We ran DFT (PBEsol) on L10 PdCo and found that its cell parameter a is 2.631 Å, its lattice parameter c is 3.683 Å, its calculated density is 10.77 g/cm^3 and its average nearest-neighbor distance ⟨d_NN⟩ is 2.618 Å.
We ran DFT (PBEsol) on AlCo2CuO4 (C2/m) ((001) plane strained biaxially by +1.5%) and found that its volume per atom is 10 Å³/atom.
When MoWS2Se2 (P-6m2) (-2% strain applied along the [1-100] axis) is calculated with GFN1-xTB (tight binding), the lowest optical phonon frequency at Γ (imaginary shown as negative) is 19.92 cm-1.
We ran rev-vdW-DF2 on FeSbTe4 (P2/m) and found that its average of the 6 shortest interatomic distances from the Sb site is 3.009 Å.
We ran DFT (PBEsol) on Ag2HgSiO4 (Pc) and found that its d_min(Hg–first shell) is 2.250 Å and its distance from mercury to the furthest atom in its first coordination sphere is 2.354 Å.
When TiZrSi2 (Pmmm) is calculated with r2SCAN meta-GGA (remark: doubtful: it includes the strain energy of another functional's geometry), the E_f is -0.5 eV per atom.
When InScN2 (R-3m) ((0001) plane strained biaxially by -2.4%) is calculated with PET-OMat-S (machine-learned potential), the lowest optical phonon frequency at Γ (imaginary shown as negative) is 137.1 cm-1.
When Eu3O2S (P-3m1) is calculated with DFT (PBEsol), the E_f is -2.7 eV per atom.
When TaNO (C2/m) is calculated with MACE-MPA-0 (machine-learned potential), the volume per atom is 14 Å³/atom. In the lab, it shows a volume of 13.51 Å³/atom (diffraction).
When Ti4LaSr2NaO12 (P-42m) ((001) plane strained biaxially by +1.6%) is calculated with DFT (PBE), the cell parameter a is 5.609 Å, the lattice parameter c is 7.806 Å, the calculated density is 4.873 g/cm^3, the average nearest-neighbor distance ⟨d_NN⟩ is 2.100 Å, the d_min(La–first shell) is 2.554 Å and the distance from lanthanum to the furthest atom in its first coordination sphere is 2.913 Å.
When Pt5La (P6/mmm) ((0001) plane strained biaxially by -3%) is calculated with DFT (PBEsol), the cell parameter a is 5.221 Å, the lattice parameter c is 4.472 Å, the calculated density is 17.53 g/cm^3, the average nearest-neighbor distance ⟨d_NN⟩ is 2.707 Å, the d_min(Pt–first shell) is 2.611 Å and the distance from platinum to the furthest atom in its first coordination sphere is 2.697 Å. In experiments on unstrained Pt5La (P6/mmm), a = 5.393, c = 4.381 Å (polycrystal, X-ray diffraction).
We ran DFT (PBEsol) on TiSc2CaO6 (Imm2) and found that its lowest optical phonon frequency at Γ (imaginary shown as negative) is 83.38 cm-1, its direction-averaged optical dielectric constant is 4.729 and its long-wavelength index of refraction (isotropic average) is 2.175.
When Th3Si2 (P4/mbm) (+2% biaxial strain in the (100) plane, other dimensions held) is calculated with r2SCAN meta-GGA, the average DOS within approximately ±0.2 eV of the Fermi level is 0.848 states/eV per atom, the strain-induced change in total energy is 13.48 meV atom⁻¹ and the mean in-plane normal stress in the tension-positive convention is 3.947 GPa.
When SnAl2SrO6 (I-42m) is calculated with r2SCAN meta-GGA, the m_e* is 0.37 m_e.
When MgHgSeTe (R3m) (applied [11-20]–[0001] shear of +4.5%) is calculated with CHGNet 0.3.0+D3(BJ) (machine-learned potential) (remark: doubtful: it relaxed to a cell whose proportions differ from the given one's by over 8%), the lowest optical phonon frequency at Γ (imaginary shown as negative) is 10.87 cm-1.
When Pt8Bi2Te (P4/mmm) (at 4.5 GPa) is calculated with r2SCAN meta-GGA, the average DOS within approximately ±0.4 eV of the Fermi level is 0.377 states/eV per atom.
We ran r2SCAN meta-GGA on Cd5ZnTe6 (P31m) ((0001) plane strained biaxially by -1%) and found that its relative change in the (0001) interplanar spacing is 0.772 %.
We ran DFT (PBE) on La2AlFeO6 (P4/mmm) and found that its magnetic moment is 0.2 μB/atom.
We ran DFT (PBEsol) on MnTaGe4 (C2/m) (+1.2% strain applied along the [010] axis) and found that its cell parameter a is 8.832 Å, its b-axis lattice constant is 3.357 Å, its lattice parameter c is 6.446 Å, its calculated density is 9.812 g/cm^3, its average nearest-neighbor distance ⟨d_NN⟩ is 2.634 Å and its d_min(Mn–first shell) is 2.603 Å.
When NaCl-type ZnTe is calculated with DFT (PBEsol) (remark: without LO-TO splitting), the ω_max(Γ) is 102 cm-1. When ZnTe (F-43m) is measured, the highest zone-centre phonon is 176.8 cm⁻¹ (inelastic neutron scattering at room temperature).
We ran DFT-LDA on SiGe5C2 (P3m1) and found that its volume per atom is 18 Å³/atom.
When Ti3Zr2N5 (C2/m) (under 4.5 GPa pressure) is calculated with r2SCAN meta-GGA, the cell parameter a is 10.27 Å, the b-axis lattice constant is 3.092 Å, the lattice parameter c is 7.571 Å, the calculated density is 6.286 g/cm^3, the average nearest-neighbor distance ⟨d_NN⟩ is 2.118 Å and the d_min(Zr–first shell) is 2.185 Å.
We ran SevenNet-0 (machine-learned potential) on Co2ScKO6 (P4/mmm) and found that its volume per atom is 11 Å³/atom.
When Cu3InO2 (Cmce) is calculated with SevenNet-0 (machine-learned potential), the lowest optical phonon frequency at Γ (imaginary shown as negative) is -44.65 cm-1.